Computed values

At the r2SCAN level, the (131) surface of ZrSn₂ (Fddd, no. 70) shows an E_surf of 1.09 J/m².

At the PBEsol against the same mixture relaxed again level, V₃CAs (Cmcm, no. 63) (compare: mixture) shows a PBEsol energy relative to the mixture of competing phases of -21 meV/atom.

According to r2SCAN, the (110) surface of Ba₂Zn₃Si (Fmmm, no. 69) has a vacuum work function of 2.34 eV.

According to r2SCAN, olivine-type NaGdGeO₄ (remark: the magnetic order is undecided) has a maximum magnetic moment on an individual atom of 6.85 μ_B, a saturation magnetisation μ_0M_s of 0.00 T and a min(E_non-FM) − E_FM of 0.0 meV per magnetic atom. Measurements on it find a saturation moment per atom of 1.01 μB (polycrystal, in a saturating field, 0.4 K, saturation magnetisation in fields up to 7 T).

At the r2SCAN level, CaNi₅Si₃ (Cmcm, no. 63) shows a shear elastic modulus of 65 GPa and a Young's modulus of 171 GPa.

According to r2SCAN+rVV10, the (0001) surface of hexagonal Rb₃Bi (P6₃/mmc, no. 194) has an ionization potential of 2.19 eV.

According to r2SCANh, Ba₃Fe₃Ge₂NbO₁₄ (P321, no. 150) has a calculated E_g (direct) of 3.71 eV, a calculated band-gap energy (incl. SOC) of 3.49 eV, a density of 5.07 g cm⁻³ and an energy relative to competing phases of 2 meV/atom.

At the HSE06 level, Rb2Hg3Se4 (Ibam) shows a calculated E_g (direct) of 2.20 eV.

According to HSE06, spinel zinc indate (Fd3̄m, no. 227) has a calculated band gap E_g of 2.95 eV.

At the r2SCAN level, bismuth silicon oxide (Bi₁₂SiO₂₀) (I23, no. 197) shows a depth of the in-gap state of the self-trapped hole of 0.80 eV and a STH binding energy of 0.212 eV.

According to r2SCAN+rVV10, the (001) surface of stannite Ag₂CdGeSe₄ (remark: may be polar) has an E_surf of 1.03 J/m².

According to r2SCAN+rVV10, Ti₂AsTe₂ (R3̄m, no. 166) has an E_form of -0.94 eV per atom.

At the B3LYP level, thortveitite-type indium disilicate shows a magnetization M of 0.00 μB/atom.

According to r2SCAN, the (100) surface of orthorhombic zinc monoarsenide has an E_surf of 0.56 J/m².

According to r2SCAN, Ba₈ZrW₁₆O₅₁(TeO₃)₇ (Cm, no. 8) has a magnetization M of 0.00 μB/atom.

At the r2SCAN+U level, BaV₄O₉ (P2/c, no. 13) shows a mean atomic volume of 12.0 Å^3/atom. Experimentally, BaV4O9 (P2/c) has a volume of 11.75 Å³/atom (293 K, diffraction).